GGA-PBEsol predicts that the (10-11) surface of Y2Ni2Se (space group R-3m) (13.4 Å film) has a computed Eg of 0.0 eV.
r²SCAN gives NbB (niobium monoboride) (space group Fm-3m) a volume of 12 Å³ per atom. In experiments on NbB (Cmcm), the volume is 11.39 Å³/atom (diffraction).
HSE gives ZnPt5Rh4(110) surface (space group P4/mmm) (7.7-Å-thick slab) a computed Eg of 0.0 eV.
optPBE-vdW gives a substitutional chlorine impurity at the selenium site (ClSe) (site 1 of 8) in a sheet of ordered Hf0.6Ti0.4Se1.6Te0.4 (substituted fraction x = 1/16) an electron work function of 5.2 eV.
PET-MAD-S 1.6 (machine-learned potential) predicts that a substitutional gallium impurity at the silicon site (GaSi) in ordered LaFeGe0.5Si0.5 (space group P4mm) (substituted fraction x = 1/4) has a substitutional energy of 0.8 eV.
HSE gives GaZn2Rh(11-20) surface (space group P6_3/mmc) (10.4-Å-thick slab) a density of states within about 0.2 eV of the Fermi energy of 0.317 states/eV per atom.
r²SCAN predicts that In4Au3La (space group P4/mmm) has a density of states within about 0.4 eV of the Fermi energy of 0.411 states/eV per atom.
HSE predicts that a substitutional germanium impurity at the gallium site (GeGa) in GaBiTeO6 (space group P312) (substituted fraction x = 1/6) has a computed maximum gap around the Fermi energy of 3.316 eV and a computed HOMO-LUMO gap of 0.000 eV. Measurements on undoped GaBiTeO6 (P312) find a band gap of 3.49 eV (298 K, UV-vis diffuse reflectance).
LDA+SOC predicts that a (110)-oriented film of La2Ti2O7 (lanthanum dititanate) (roughly 12 angstroms thick, using the ordered phase's crystallographic axes, outermost oxygen atoms replaced by sulfur) has a valence band maximum below the vacuum level of 6.4 eV.
rigid-ion Morse (force field) gives CaSr2Ba3O6 (space group C2) a VRH shear modulus G of 36.10 GPa, a VRH Young's modulus of 92.04 GPa, a highest Gamma-point phonon wavenumber of the calculated cell of 459.3 cm^-1, a ΔE_mix vs. C2/m Sr5CaO6 and C2/m Ba5CaO6 of 9.581 meV atom⁻¹, a ν_VRH of 0.275 and a polycrystalline longitudinal sound velocity of 4.600 km s⁻¹.
r2SCAN+SOC predicts that ZnHg4CdS6(010) surface (space group Cm) (12.2-Å-thick slab) has an E_vac − E_CBM of 4.9 eV.
SOGGA gives Sn3Au3Sr (space group Pmmn) a density of states within about 0.4 eV of the Fermi energy of 0.350 states/eV per atom.
HSEsol gives Cr substituting for Cu in Cu3N (space group Pm-3m) (8.33% Cr) a computed HOMO-LUMO gap of 0.187 eV and a net magnetic moment of the simulation cell (spin only) of 5 μ_B.
BLYP gives Ni2CoIrSc4(11-20) surface (space group R-3m) (4.4-Å-thick slab) a density of states within about 0.2 eV of the Fermi energy of 0.761 states/eV per atom.
TM predicts that GaGe2Bi(110) surface (space group I-42d) (4.2-Å-thick slab) (remark: doubtful: it includes the strain energy of another functional's geometry) has a γ_surf of 0.7 J/m^2.
HSE gives ordered Hf0.5Zr0.5Mo2O8 (space group C2) a density ρ of 5.285 g/cm³, an average nearest-neighbor distance of 1.818 Å, an a of 11.36 Å, a b-axis lattice constant of 7.985 Å, a lattice parameter c of 7.455 Å and an interaxial angle β in the conventional cell of 122.3 °.